DFT results

formula & space group & system & functional & remark & V/N [Å3/atom] & lab value \\
\hline
Ti2Si & P4/nmm & - & DFT-r2SCAN & - & 15.7 & - \\
tetragonal LaAuIn₃ & I4mm & - & DFT-PBEsol & - & 24.8 & - \\
monoclinic NiZr & P2₁/m & - & EAM (force field) & doubtful: it relaxed to a cell whose proportions differ from the given one's by over 8% & 15.8 & NiZr (Cmcm): volume 16.65 Å³/atom (diffraction) \\
trigonal Mn₂Co₂SiGe & P3̄m1 & 2 + 2 superlattice & DFT (LDA) & - & 10.9 & - \\
B19 TiAu & - & - & MACE-MPA-0 (machine-learned potential) & - & 17.0 & TiAu (Pm-3m): volume 17.23 Å³/atom (diffraction) \\
monoclinic CoVSe₃ & P2₁/m & - & DFT-r2SCAN & - & 17.6 & - \\
Rb2CuAuC4 & P4/mmm & 3 + 3 superlattice & PBEsol+D3 & - & 24.5 & - \\
MoRuSi & Pnma & - & DFT-HSE06 & - & 13.7 & - \\
tetragonal CoInSn & P4/mbm & 1 + 1 superlattice & DFT-r2SCAN & - & 18.4 & - \\
orthorhombic Al₂SeS & Cmme & 2 + 2 superlattice & DFT-r2SCAN & - & 18.8 & - \\
tetragonal YPt₂B₂C & I4/mmm & - & DFT-HSE06 & - & 12.7 & - \\
trigonal NaCuMnSe₂ & P3m1 & - & DFT-r2SCAN & - & 21.0 & - \\
WCo4Cu & F-43m & - & PET-OMat-S (machine-learned potential) & - & 11.6 & - \\
monoclinic LaLuV₂O₈ & P2/c & 2 + 2 superlattice & DFT-r2SCAN & - & 14.0 & - \\
monoclinic TaTiSi₄ & P2/c & 2 + 2 superlattice & DFT-r2SCAN & - & 14.2 & - \\
tetragonal MgZnO₂ & P4/mmm & 3 + 3 superlattice & PET-OMat-S (machine-learned potential) & - & 9.9 & - \\